Simulation summary

When NiF5 [C2/c] is calculated with DFT (LDA), the atomic volume is 10 Å³ per atom. When SrSnTeO6 [P312] is calculated with DFT (PBEsol), the atomic volume is 15 Å³ per atom. When TaV5Si2 [P-4m2] is calculated with DFT (r2SCAN), the atomic volume is 13 Å³ per atom. We ran DFT (LDA) on Cr1 N3 U2 [Immm] (remark: doubtful) and found that its atomic volume is 12 Å³ per atom. When Co2 Fe2 Ni1 Pt1 [P-3m1] is calculated with EAM (force field), the atomic volume is 11 Å³ per atom. When Al1 Ga5 In2 S4 Te4 [Cm] is calculated with rVV10, the atomic volume is 28 Å³ per atom. We ran PET-OMAD-S (machine-learned potential) on Pd4 Ti1 [I4/m] and found that its atomic volume is 15 Å³ per atom. When C4 Ca1 O4 [I41/amd] is calculated with DFT (r2SCAN), the atomic volume is 14 Å³ per atom. We ran hybrid DFT (HSE06) on Ag1 Au3 Bi2 In2 [Pmmm] and found that its atomic volume is 22 Å³ per atom. We ran r²SCAN+D3(BJ) on α-V2O5 and found that its atomic volume is 12 Å³ per atom. In experiments on it, the volume is 12.80 Å³/atom (292 K, diffraction). We ran PET-OMat-S (machine-learned potential) on Au1 C1 Zr2 [Cmcm] and found that its atomic volume is 17 Å³ per atom. When Bi3 O1 Se3 [P63/m] is calculated with r²SCAN+rVV10, the atomic volume is 28 Å³ per atom. We ran MACE-MPA-0 (machine-learned potential) on Fe2 Ir4 Pt3 [C2/m] (remark: not the ground state) and found that its atomic volume is 14 Å³ per atom. When As4 Hf1 Ni2 Pd2 Ti1 Zr1 [Pm] is calculated with DFT (r2SCAN), the atomic volume is 16 Å³ per atom. We ran MACE-MPA-0 (machine-learned potential) on Nb5 Sn1 [Cmmm] and found that its atomic volume is 19 Å³ per atom. We ran hybrid DFT (HSE06) on MgCdZn8O10 [Cmmm] and found that its atomic volume is 10 Å³ per atom. When Al1 Co1 Ru1 Zr1 [Imm2] is calculated with vdW-DF3-opt1, the atomic volume is 14 Å³ per atom. When Ni1 O6 Y2 Zn1 [R-3] is calculated with DFT (PBEsol), the atomic volume is 11 Å³ per atom. We ran DFT (r2SCAN) on KNaTaNbS6 [P1] and found that its atomic volume is 23 Å³ per atom. We ran hybrid DFT (HSE06) on Ge2 O8 Si1 Ti1 [Pmmm] and found that its atomic volume is 9 Å³ per atom. We ran MACE-MPA-0 (machine-learned potential) on Al2 B2 Ca1 O7 [R-3c] and found that its atomic volume is 13 Å³ per atom. When H1 O1 Se1 Y1 [P21/m] is calculated with DFT (r2SCAN), the atomic volume is 17 Å³ per atom. When Ge1 O2 Sn1 Sr6 [Imm2] is calculated with MACE-MPA-0 (machine-learned potential), the atomic volume is 27 Å³ per atom. When AlB2-type BaGa2 [P6/mmm] is calculated with r²SCAN+rVV10, the atomic volume is 28 Å³ per atom. We ran rev-vdW-DF2 on GaSi2GeC3N [Pm] and found that its atomic volume is 11 Å³ per atom. We ran DFT (r2SCAN) on Co1 Pd12 Rh2 [C2/m] and found that its atomic volume is 15 Å³ per atom. We ran DFT (r2SCAN) on Ir1 Rh3 Sc6 Sn2 [I4mm] and found that its atomic volume is 19 Å³ per atom. We ran SevenNet-l3i5 (machine-learned potential) on ZrTiAg8 [C2/m] and found that its atomic volume is 18 Å³ per atom. We ran SevenNet-0 (machine-learned potential) on Ni1 Pt2 Si4 [R-3m] and found that its atomic volume is 15 Å³ per atom. We ran hybrid DFT (HSE06) on Zn2CdS2Se [Cmc21] and found that its atomic volume is 23 Å³ per atom. When rhombohedral LaGaO3 [R-3c] is calculated with MACE-MPA-0 (machine-learned potential), the atomic volume is 12 Å³ per atom. In experiments on LaGaO3 (R-3c), the volume is 11.91 Å³/atom (diffraction). We ran DFT (PBEsol) on Fe6 Ni1 Pt1 [P4/mmm] and found that its atomic volume is 12 Å³ per atom.